{"compound": "MoTaSe2Te2", "space_group": "P-6m2, no. 187", "method": "rev-vdW-DF2", "D(E) averaged from about 0.4 eV below to about 0.4 eV above EF [states/eV per atom]": 0.487}
{"compound": "BaSrSi4", "space_group": "C2221", "system": "(110) surface, 13.3 Å film", "method": "PET-MAD-S 1.6+D3(BJ) (machine-learned potential)", "surface energy γ [J/m²]": 0.97}
{"compound": "Ni5Te8", "space_group": "P-3m1, no. 164", "method": "PBE", "a-axis lattice constant [Å]": 7.848, "unit cell dimension c [Å]": 5.338}
{"compound": "cubic Co3O4", "system": "Vac_O (q = 0) center, 28-atom cell", "method": "PBEsol", "remark": "not the ground state", "total spin magnetic moment of the cell [μ_B]": 12, "maximum site-projected spin moment [μ_B]": 2.297}
{"compound": "MgCa3LiB3N6", "space_group": "R-3m, no. 166", "method": "r2SCAN", "me* [mₑ]": 0.41}
{"compound": "2H-AlP", "system": "S_P center, 1 in 18", "method": "PBE+D3(BJ)", "calculated maximum bandgap in the neighbourhood of the Fermi energy [eV]": 2.014, "calculated HOMO-LUMO energy gap ΔEHL [eV]": 0.000, "lab value": "undoped AlP (F-43m): band gap = 2.52 eV (0 K, indirect)"}
{"compound": "(10-10) SnSiGe2 surface", "space_group": "P63mc, no. 186", "system": "7.1 Å film, hydrogen-capped", "method": "PBE", "calculated bandgap [eV]": 0.75}
{"compound": "Ba3PbTi4O12", "space_group": "I4mm", "method": "PBE", "mean atomic volume [Å^3/atom]": 13.7}
{"compound": "TaHfSe3Te", "space_group": "Pm, no. 6", "system": "Vac_Se (q = 0) center (site 5 of 6), 24-atom cell", "method": "PBE+D3(BJ)", "D(E) averaged from about 0.4 eV below to about 0.4 eV above EF [states/eV per atom]": 0.449}
{"compound": "Mo2SSeTe2", "space_group": "Cm, no. 8", "system": "Vac_S (q = 0) center (site 2 of 2), 24-atom cell", "method": "rVV10", "mean outward NN displacement Δr around the defect [Å]": -0.044, "maximum host-atom displacement Δr_max [Å]": 0.122}
{"compound": "MgHg3SO3", "space_group": "P3m1", "method": "MACE-MPA-0 (machine-learned potential)", "maximum phonon frequency at Γ (simulation cell) [cm⁻¹]": 517.7}
{"compound": "(001) beta-MoB surface", "space_group": "Cmcm, no. 63", "system": "9.2 Å film", "method": "WC", "E_vac − EF [eV]": 4.37}
{"compound": "Pt2SSe3", "space_group": "C2/m, no. 12", "system": "2D sheet, 1 layer", "method": "PBE+D3(BJ)", "CBM depth below vacuum [eV]": 4.48}
{"compound": "HfBaTe3", "space_group": "Pnma, no. 62", "method": "PBE", "remark": "doubtful: the gap is so narrow that the bands may be inverted", "harmonic mean of the directional hole effective masses [mₑ]": 0.154}
{"compound": "PdTe2", "space_group": "Pa-3, no. 205", "system": "P_Te center, 1 in 16", "method": "rev-vdW-DF2", "a-axis lattice constant [Å]": 6.595, "average bond length at the dopant site (4 nearest neighbors) [Å]": 2.552, "change in cell volume per atom [%]": -1.990}
{"compound": "In3YN4", "space_group": "Pm-3m, no. 221", "system": "Si_N center (next to 6 In), 1 in 16", "method": "r2SCAN", "D(E) averaged from about 0.4 eV below to about 0.4 eV above EF [states/eV per atom]": 0.209}
{"compound": "Hf2Ta2NbC5", "space_group": "Cm", "system": "Pb substituting for Ta (site 2 of 2), 1 in 6", "method": "r2SCAN", "a-axis lattice constant [Å]": 5.614, "length of lattice vector b [Å]": 3.242, "unit cell dimension c [Å]": 13.29, "average bond length at the dopant site (6 nearest neighbors) [Å]": 2.386, "change in cell volume per atom [%]": 2.797}
{"compound": "BN", "space_group": "P-6m2, no. 187", "system": "2D sheet, 2 layers", "method": "HSE06", "calculated bandgap [eV]": 5.72, "lab value": "BN (P-6m2): optical gap = 5.83 eV (film, 1 layer, UV-vis absorption)"}
{"compound": "NbSF2", "space_group": "P4/mmm, no. 123", "system": "Vac_S (q = 0) center, 32-atom cell", "method": "PBE", "D(E) averaged from about 0.4 eV below to about 0.4 eV above EF [states/eV per atom]": 0.577}
{"compound": "(0001) IrMn3 surface", "space_group": "P63/mmc, no. 194", "system": "4.0 Å film", "method": "LDA", "remark": "doubtful", "surface energy γ [J/m²]": 3.10}
{"compound": "LaYAl4", "space_group": "F-43m", "system": "Zr substituting for La, 1 in 4", "method": "PBE", "a-axis lattice constant [Å]": 7.941, "average bond length at the dopant site (16 nearest neighbors) [Å]": 3.272, "change in cell volume per atom [%]": -2.988}
{"compound": "ScV2N2Br", "space_group": "P-6m2", "system": "(11-20) surface, 6.2 Å film", "method": "PBE", "E_vac − EF [eV]": 3.55}
{"compound": "(11-20) In3NAsSb surface", "space_group": "P3m1, no. 156", "system": "4.2 Å film", "method": "PBE", "calculated bandgap [eV]": 1.25}
{"compound": "Al5P2As3", "space_group": "Cm", "system": "neutral As vacancy (site 1 of 3), 30-atom cell", "method": "PBE", "total spin magnetic moment of the cell [μ_B]": 0.993, "maximum site-projected spin moment [μ_B]": 0.052}